Computed values

With DFT (PBEsol), we obtain for a neutral N vacancy (V_N) in tetragonal HfZrCN (I-4m2) (32-atom cell) a density of states N(E) averaged over approximately E_F ± 0.4 eV of 0.252 states/eV per atom.
Calculations on EuZnSbF (P4/nmm) with DFT (PBEsol) yield a lattice parameter along the a axis of 4.233 angstrom, a unit cell dimension c of 9.076 angstrom, a mass per unit volume of 7.313 g/cc, a mean NN distance of 2.605 angstrom and a shortest nearest-neighbor distance of 2.503 angstrom. Measurements on EuZnSbF (P4/nmm) find a = 4.285, c = 9.424 Å (powder).
With DFT (PBEsol), we obtain for a neutral Te-on-Se antisite (next to 1 Mg and 3 Zn) in MgZn3Se3Te (P3m1) (32-atom cell, from the pure elements) a formation enthalpy of 0.59 eV.
Calculations on triclinic AlGa5N5P (P1) with DFT (PBEsol) yield an E_onset (α = 10 μm⁻¹) of 3.352 eV, a reflectance at 589 nm of 22.37 %, a refractive index at 589 nm of 2.786, an Im(ñ) at 589 nm of 0.151, a refractive index at 193 nm of 2.626 and an Im(ñ) at 193 nm of 1.820.
Calculations on a Si-on-Ga substitution (Si_Ga) in hexagonal Mg2RhGa (P63/mmc) (1 in 8) with hybrid DFT (HSE06) (remark: doubtful: it includes the strain energy of another functional's geometry) yield an energy of substitution of -0.38 eV.
Calculations on an As-on-Ge substitution (As_Ge) in tetragonal YCoRuGe2 (I-4m2) (10% As) with DFT (r2SCAN) yield a lattice parameter along the a axis of 4.064 angstrom, a unit cell dimension c of 10.06 angstrom, a ⟨d_NN⟩ (dopant site, 5-fold coordination) of 2.406 angstrom and a relative variation of the volume per atom of -0.137 %.
With DFT (PBEsol), we obtain for a hexagonal Sc3RhAl3Si2(10-10) slab (P-62m) (5.7 Å film) a density of states N(E) averaged over approximately E_F ± 0.2 eV of 0.540 states/eV per atom.
Calculations on a rhombohedral KZrTe2(11-20) slab (R3m) (8.1 Å film) with optB88-vdW yield a density of states N(E) averaged over approximately E_F ± 0.2 eV of 0.645 states/eV per atom.
Calculations on a hexagonal URhIn(10-10) slab (P-62m) (12.3 Å film) with PET-OMat-S (machine-learned potential) yield a surface formation energy of 1.17 J m⁻².
With HSE12s, we obtain for a rhombohedral MgSc4PdCu2(11-20) slab (R-3m) (9.3 Å film) a calculated energy band gap of 0.00 eV.
With DFT (r2SCAN), we obtain for a Ba-on-Sr substitution (Ba_Sr) in tetragonal Sr2Au4AlSn3 (P-4m2) (1 in 6) a density of states N(E) averaged over approximately E_F ± 0.4 eV of 0.368 states/eV per atom.
With DFT (PBEsol), we obtain for orthorhombic VSnS4 (Imma) a density of states N(E) averaged over approximately E_F ± 0.4 eV of 0.497 states/eV per atom, a spin polarisation of the electronic states near the Fermi level of 27.16 %, an isotropic shear modulus μ (Hill approximation) of 24.78 GPa, an isotropic Young's modulus in the Voigt–Reuss–Hill (VRH) scheme of 61.34 GPa, a max. atomic spin moment m_s of 0.644 μB and a Poisson's ratio (Voigt–Reuss–Hill average) of 0.238.
Calculations on rhombohedral La3GaO (R-3m) with hybrid DFT (HSE06) yield a density of states N(E) averaged over approximately E_F ± 0.4 eV of 0.507 states/eV per atom.
With DFT (r2SCAN), we obtain for a neutral Se vacancy (V_Se) (site 1 of 2) in orthorhombic ordered ScSe0.75S0.25 (Cmmm) (32-atom cell, from the pure elements) a formation enthalpy of 4.07 eV.
With DFT (PBEsol), we obtain for hexagonal Rb2NaP (P63/mmc) an elastic stiffness c33 of 19.09 GPa, an elastic stiffness c44 of 10.31 GPa, a Poisson's ratio (Voigt–Reuss–Hill average) of 0.251, a polycrystalline longitudinal sound velocity of 3.159 km s⁻¹, a polycrystalline transverse sound velocity of 1.820 km s⁻¹ and a Debye temperature from elastic constants of 187.7 K.
Calculations on Fe3Ir (Pmmn) with DFT (LDA) yield a density of states N(E) averaged over approximately E_F ± 0.2 eV of 1.253 states/eV per atom and a max. atomic spin moment m_s of 0.000 μB.
Calculations on neutral antisite Ni on the Ge sublattice (Ni_Ge) (site 2 of 3) in tetragonal Ca2Ni3GaGe4 (P-4m2) (30-atom cell) with hybrid DFT (HSE06) yield a density of states N(E) averaged over approximately E_F ± 0.4 eV of 0.348 states/eV per atom.
Calculations on the (010) surface of Sr3Cu2O5 (Immm) (5.9 Å film) with hybrid DFT (HSE06) yield an electron affinity χ of 3.09 eV.
Calculations on a tetragonal Sn4S5(0 0 1) slab (I4/m) (5.5 Å film) with PET-OMAD-S (machine-learned potential) yield a surface formation energy of 0.18 J m⁻².
With SG4, we obtain for a tetragonal Au2Zn2In(1 0 0) slab (P4/mbm) (11.7 Å film) a density of states N(E) averaged over approximately E_F ± 0.2 eV of 0.344 states/eV per atom.
Calculations on monoclinic BaSr2Au3O6 (C2/m) with DFT (r2SCAN) yield a formation energy per atom of -1.50 eV atom⁻¹.
With B3LYP, we obtain for wolframite-type MgMoO4 a calculated largest energy gap near the Fermi level of 4.250 eV and a calculated HOMO-LUMO gap of 4.250 eV. Measurements on MgMoO4 (C2/m) find an optical gap of 4.97 eV (the energy at which the edge's Urbach tails converge, from 100 to 500 K, by optical absorption, on a single crystal).
With r2SCAN+D3(BJ), we obtain for a free-standing 2D crystal of monoclinic ScIBr (P21/m) (1 layer) an energy of cleavage of 0.22 J m⁻².
Calculations on a rhombohedral CsLaTe2(11-20) slab (R-3m) (7.0 Å film) with r2SCAN+D3(BJ)-ATM yield a surface formation energy of 0.55 J m⁻².